Crystal	Symmetry	System	Functional	Result	experimental value
inverse spinel Ga$_{2}$MgO$_{4}$	Imma	-	r2SCAN	mass density 5.34 g/cm^3; energy above the convex hull of competing phases 5 meV per atom; energy of cohesion 5.04 eV per atom	Ga2MgO4 (spinel, Fd-3m): density = 5.298 g/cm³ (X-ray density)
Zn2Sn2Sb3P	C2	-	Boltzmann equation in r2SCAN	ratio of coherence conductivity κ$_{c}$ to total lattice thermal conductivity κ$_{L}$ at 300 K (BTE with the r2SCAN functional) 1.00 %; max-to-min anisotropy ratio of the phonon thermal conductivity at 300 K from r²SCAN BTE calculations 1.08; smallest principal value of the lattice thermal conductivity tensor at 300 K from the Boltzmann transport equation with r²SCAN 9.98 W/(m K); mean ratio of phonon line width to phonon frequency at 300 K (DFT-BTE, r2SCAN) 0.70 %; κ$_{l}$,avg (300 K, phonon BTE, r2SCAN) 10.40 W/(m K)	-
ScHf5N3	C2/m	-	r2SCAN	frequency of the highest optical mode at q = 0 neglecting LO–TO splitting 566 cm⁻¹; lowest optic-mode frequency ω$_{opt}$,min 47 cm⁻¹; in-phase vibration frequency of Sc and its periodic replicas 267 cm⁻¹	-
orthorhombic SnCd$_{2}$O$_{4}$	-	-	r2SCAN	static dielectric constant ε$_{0}$ 13.4	-
SnCdNa$_{2}$S$_{4}$(112) surface	I-4	-	r2SCAN+rVV10	surface energy per unit area 0.54 J/m^2	-
InGeO$_{3}$	P-31m	-	r2SCAN	computed band-gap energy 1.88 eV	-
Rh$_{3}$ScGe$_{2}$	P6$_{3}$/mmc	-	r2SCAN	mass density 9.12 g/cm^3; energy above the convex hull of competing phases 9 meV per atom; energy of cohesion 5.52 eV per atom; N(E$_{F}$) 0.32 per eV per atom	-
Mg$_{3}$TeSe$_{2}$	Immm	-	an optimally tuned hybrid (PBE-based, with a spin-orbit correction)	computed energy difference ΔE$_{g}$ between the smallest direct and fundamental band gaps using the optimally tuned (OT) hybrid 0.00 eV	-
BiAgPd$_{3}$(31-1) surface	Cm	-	r2SCAN+rVV10	surface energy per unit area 1.18 J/m^2	-
CuBiTe$_{2}$	P3m1	temperature: 300	r2SCAN+rVV10	κ$_{ph}$ ∥ c (300 K, BTE, r2SCAN) 1.12 W/(m K)	-
Zn$_{2}$CdMg$_{2}$Se$_{5}$	Imm2	-	r2SCAN+rVV10	average volume per atom 25.0 Å^3/atom	-
Ta$_{2}$AlO$_{6}$	P2$_{1}$/c	-	r2SCANh	computed minimum direct band gap 1.23 eV; computed energy gap including spin-orbit interaction 1.21 eV; mass density 8.39 g/cm^3; energy above the convex hull of competing phases 32 meV per atom	-
ilmenite-type ZnTiO3	R-3	-	HSE06	computed band-gap energy 4.76 eV	band gap = 3.1 eV
Mg$_{4}$Te$_{3}$S	Pmm2	-	r2SCAN+rVV10	largest principal value of the r2SCAN BTE lattice thermal conductivity tensor at 300 K 9.53 W/(m K); increase in lattice thermal conductivity on isotopic purification at 300 K (dispersion-corrected r2SCAN) 4.5 %	-
Zn2Pd3O8	C2/m	-	r2SCAN+U	modulus of rigidity 30 GPa; modulus of elasticity in tension 85 GPa	-
KRbSbF$_{5}$	Cmcm	-	HSEsol	ΔE$_{f}$ -2.71 eV per atom	-
Sr$_{5}$Ge$_{2}$Bi	I4/mcm	wavelength: 633, thickness: 10	PBEsol	mean absorption cross section per unit volume of a small sphere in water at wavelengths from 400 to 700 nm 16.2 μm² per μm³; mean absorption cross section per unit volume of a small sphere in water at wavelengths from 700 to 1350 nm 3.64 μm² per μm³; imaginary part of the interband dielectric function averaged over 800–2500 nm 9.4	-
SiN$_{2}$H$_{4}$F$_{2}$	C2/m	-	HSE06	computed band-gap energy 7.47 eV	-
NaGaP	C2/m	-	HSE06	average volume per atom 21.5 Å^3/atom	-
HgCu$_{2}$Y$_{2}$	Cmmm	-	r2SCAN	net magnetic moment μ 0.00 μB per atom	-
In$_{9}$Cu$_{4}$Ca$_{11}$	Cmmm	-	Meep, on r2SCAN	WGP ER (λ = 193 nm) 6.3 dB; 193 nm transmittance as a wire-grid polarizer 21 %	-
CdMg	Pm-3m	-	r2SCAN+rVV10, from the Fermi surface	⟨ħω_p⟩ 8.50 eV	-
RbYAs4O12	C2/c	-	r2SCAN+rVV10	ΔE$_{f}$ -1.84 eV per atom	-
stannite HgCu$_{2}$SiTe$_{4}$	I-42m	temperature: 900, bands: hse06, carriers: electrons, doping: 19	phonons at Γ and the response to a field (r2SCAN)	static dielectric constant used in AMSET 17.4; effective polar optical phonon energy 12 meV	-
AlZnAsS	Pmn2$_{1}$	-	r2SCANh	ΔE$_{f}$ -0.83 eV per atom	-
CaCdF4	P4/mmm	-	r2SCAN+rVV10	average volume per atom 13.1 Å^3/atom	-
double perovskite NbScCa$_{2}$O$_{6}$	-	-	Boltzmann equation in r2SCAN	off-diagonal share of κ$_{lat}$ at 300 K with the r2SCAN meta-GGA 14.44 %; max-to-min anisotropy ratio of the phonon thermal conductivity at 300 K from r²SCAN BTE calculations 1.11; smallest principal value of the lattice thermal conductivity tensor at 300 K from the Boltzmann transport equation with r²SCAN 4.73 W/(m K); mean fractional phonon linewidth ⟨Γ/ω⟩ at T = 300 K from r²SCAN 2.4 %; κ$_{l}$,avg (300 K, phonon BTE, r2SCAN) 4.99 W/(m K)	-
Nb$_{2}$SiC	P6$_{3}$/mmc	-	r2SCAN with the coupling to phonons	electronic heat capacity coefficient γ$_{el}$ (r2SCAN functional) 3.81 mJ/(mol K²)	-
Cd$_{3}$CaO$_{4}$	Imm2	-	r2SCAN	ε$_{elec}$ from r2SCAN 4.59	-
ZnLa$_{2}$Sb$_{4}$	P-4m2	-	r2SCAN+rVV10	bulk modulus B$_{0}$ 63 GPa	-
delafossite CuAlO2	R-3m	-	r2SCAN+U	mass density 5.12 g/cm^3; energy above the convex hull of competing phases -43 meV per atom	density = 5.104 g/cm³ (rhombohedral, X-ray)
Ni$_{3}$Gd	R-3m	-	r2SCAN	average volume per atom 14.3 Å^3/atom	volume = 14.70 Å³/atom (diffraction)